Computed values

K3Na3Pt3SbTe5 [Cm], close pair by HISS -> calculated largest energy gap near the Fermi level 1.055 eV, calculated electronic gap between occupied and empty levels 1.055 eV
Mg2Zn5O7 [R-3m] by HSE06 hybrid DFT -> calculated largest energy gap near the Fermi level 3.478 eV, calculated electronic gap between occupied and empty levels 3.478 eV
delafossite AlCuO$_2$ [No. 166], In$_{\mathrm{Al}}$, 1 in 13 by r²SCAN+rVV10 -> calculated largest energy gap near the Fermi level 2.113 eV, calculated electronic gap between occupied and empty levels 2.113 eV
ordered In$_{0.625}$Ga$_{0.375}$Se [No. 156] by HSE06+D3(BJ) -> calculated largest energy gap near the Fermi level 1.214 eV, calculated electronic gap between occupied and empty levels 1.214 eV
double perovskite NbAlSr$_2$O$_6$, Ga$_{\mathrm{Nb}}$, 1 in 4 by DFT-LDA (remark: doubtful: the moment doesn't fit the electron count, so bands are partly filled on this k-mesh) -> calculated largest energy gap near the Fermi level 2.882 eV, calculated electronic gap between occupied and empty levels 0.000 eV
C$_2$NH$_8$Br [No. 11], Cl$_{\mathrm{Br}}$, 1 in 4 by MVS -> calculated largest energy gap near the Fermi level 6.139 eV, calculated electronic gap between occupied and empty levels 6.139 eV
BeTe [R-3m], As substituting for Te, 1 in 26 by HSE06+D3(BJ) -> calculated largest energy gap near the Fermi level 2.374 eV, calculated electronic gap between occupied and empty levels 0.000 eV [measured: undoped BeTe (F-43m): band gap = 2.8 eV]
trirutile Ta$_2$ZnO$_6$, Ru$_{\mathrm{Ta}}$, 1 in 8 by DFT (PBEsol) (remark: doubtful) -> calculated largest energy gap near the Fermi level 1.228 eV [measured: undoped Ta2ZnO6 (Pbcn): band gap = 4.36 eV]
VPb$_2$O$_2$F$_5$ [No. 2], Al$_{\mathrm{Pb}}$ (site 1 of 2), 1 in 8 by HISS -> calculated largest energy gap near the Fermi level 4.278 eV, calculated electronic gap between occupied and empty levels 4.278 eV, cell spin magnetic moment 1 μB, largest atomic spin magnetic moment 0.801 μB
BiYLi$_2$Te$_4$ [No. 10], Ti$_{\mathrm{Bi}}$, 1 in 4 by r2SCAN meta-GGA -> calculated largest energy gap near the Fermi level 0.548 eV, calculated electronic gap between occupied and empty levels 0.548 eV
cubic AlP by HISS -> calculated largest energy gap near the Fermi level 2.628 eV, calculated electronic gap between occupied and empty levels 2.628 eV [measured: band gap = 2.43 eV (zinc blende, 298 K)]
alpha-CdP$_2$, Li$_{\mathrm{P}}$ (site 1 of 2), 1 in 16 by GW (G0W0 from r²SCAN) -> calculated largest energy gap near the Fermi level 1.518 eV, calculated electronic gap between occupied and empty levels 1.518 eV [measured: undoped CdP2 (phase not stated): band gap = 2.02 eV]
W$_2$BiAgO$_8$ [No. 12], W$_{\mathrm{i}}^{0}$, 24-atom cell by HISS -> calculated largest energy gap near the Fermi level 1.056 eV, calculated electronic gap between occupied and empty levels 0.140 eV
CrN$_2$ [No. 194], vanadium incorporated on the Cr sublattice, 1 in 18 by HSE06 hybrid DFT -> calculated largest energy gap near the Fermi level 0.574 eV, calculated electronic gap between occupied and empty levels 0.000 eV
La2CN3Cl [Cmmm] by HSE06 hybrid DFT -> calculated largest energy gap near the Fermi level 2.760 eV, calculated electronic gap between occupied and empty levels 2.760 eV
ZrS$_3$ [No. 11], Ag$_{\mathrm{Zr}}$, 25% Ag by HSE06+D3(BJ) (remark: doubtful) -> calculated largest energy gap near the Fermi level 1.218 eV, cell spin magnetic moment 0.341 μB, largest atomic spin magnetic moment 0.070 μB [measured: undoped ZrS3 (monoclinic, P21/m): optical gap = 2.17 eV (single crystal, optical transmission)]
Sn$_3$CdO$_4$ [No. 11] by HSE06+D3(BJ) -> calculated largest energy gap near the Fermi level 0.553 eV, calculated electronic gap between occupied and empty levels 0.553 eV
U$_2$SiGeO$_8$ [No. 82], N$_{\mathrm{O}}$ (next to 1 Ge), 12.5% N by HSE06 hybrid DFT (remark: doubtful: the run may have ended in a false, metastable or unconverged electronic or spin state) -> calculated largest energy gap near the Fermi level 1.305 eV, calculated electronic gap between occupied and empty levels 1.305 eV, largest atomic spin magnetic moment 1.873 μB
MgV2ZrO6 [R3], neutral F interstitial, 40-atom cell by r2SCAN meta-GGA (remark: doubtful: the run may have ended in a false, metastable or unconverged electronic or spin state) -> calculated largest energy gap near the Fermi level 0.558 eV, calculated electronic gap between occupied and empty levels 0.000 eV
PuNa₃O₄ [Fmmm] by HISS -> calculated largest energy gap near the Fermi level 3.654 eV, calculated electronic gap between occupied and empty levels 3.654 eV, largest atomic spin magnetic moment 2.729 μB
Nb$_2$Cs$_5$S$_4$Br$_9$ [No. 71], Nb$_{\mathrm{i}}^{0}$, 40-atom cell by HSE06 hybrid DFT -> calculated largest energy gap near the Fermi level 1.200 eV, calculated electronic gap between occupied and empty levels 1.200 eV, cell spin magnetic moment 1 μB, largest atomic spin magnetic moment 0.341 μB
HgCd$_2$MgS$_4$ [No. 6], V$_{\mathrm{Mg}}^{0}$, 32-atom cell by HSE06 hybrid DFT (remark: doubtful: the run may have ended in a false, metastable or unconverged electronic or spin state) -> calculated largest energy gap near the Fermi level 2.073 eV, calculated electronic gap between occupied and empty levels 0.000 eV
zinc-blende SiGe [F-43m] by r²SCAN+rVV10 -> calculated largest energy gap near the Fermi level 0.720 eV, calculated electronic gap between occupied and empty levels 0.720 eV [measured: Si0.5Ge0.5 (alloy, amorphous): optical gap = 1.43 eV (film, hydrogenated a-Si,Ge:H, about 50 at.% Ge, magnetron sputtered, Tauc plot)]
alpha-GeTe [No. 160] by HSE06 hybrid DFT -> calculated largest energy gap near the Fermi level 0.766 eV, calculated electronic gap between occupied and empty levels 0.766 eV [measured: band gap = 0.6 eV (distorted rock salt)]
AlN, Ru$_{\mathrm{Al}}$, 1 in 36 by DFT (PBEsol) -> calculated largest energy gap near the Fermi level 1.533 eV, calculated electronic gap between occupied and empty levels 0.000 eV [measured: undoped AlN (wurtzite, P63mc): band gap = 6.2 eV (300 K, direct)]
Al$_2$Te$_2$BrI [No. 8] by HSE06+D3(BJ) -> calculated largest energy gap near the Fermi level 2.591 eV, calculated electronic gap between occupied and empty levels 2.591 eV
Ga$_5$In$_2$P$_6$As [No. 1], V$_{\mathrm{Ga}}^{0}$ (site 1 of 5), 42-atom cell by HSE06 hybrid DFT (remark: doubtful: the moment doesn't fit the electron count, so bands are partly filled on this k-mesh) -> calculated largest energy gap near the Fermi level 1.484 eV, calculated electronic gap between occupied and empty levels 0.000 eV, cell spin magnetic moment 1.25 μB, largest atomic spin magnetic moment 0.300 μB
BiBO3 [P21/c] by PBEsol+D3(BJ) -> calculated largest energy gap near the Fermi level 3.156 eV, calculated electronic gap between occupied and empty levels 3.156 eV
SiTe$_2$, V$_{\mathrm{Te}}^{0}$ (site 2 of 2) in a sheet, 24-atom cell by HSE06 hybrid DFT -> calculated largest energy gap near the Fermi level 2.196 eV, calculated electronic gap between occupied and empty levels 2.196 eV
Ta$_2$Cu$_3$Tl$_3$S$_8$ [No. 1], Cd$_{\mathrm{Cu}}$ (site 2 of 2), 1 in 6 by DD-RSH-CAM -> calculated largest energy gap near the Fermi level 1.661 eV, calculated electronic gap between occupied and empty levels 0.892 eV, cell spin magnetic moment 1 μB, largest atomic spin magnetic moment 0.110 μB
Ta$_2$Li$_2$Se$_3$S [No. 156], Cl$_{\mathrm{Se}}$ (site 3 of 3), 1 in 12 by HSE06 hybrid DFT -> calculated largest energy gap near the Fermi level 0.808 eV, calculated electronic gap between occupied and empty levels 0.000 eV
Al$_2$Ga$_3$InN$_6$ [No. 21], Mg$_{\mathrm{Al}}$, 1 in 4 by HSE06 hybrid DFT -> calculated largest energy gap near the Fermi level 2.820 eV, calculated electronic gap between occupied and empty levels 0.000 eV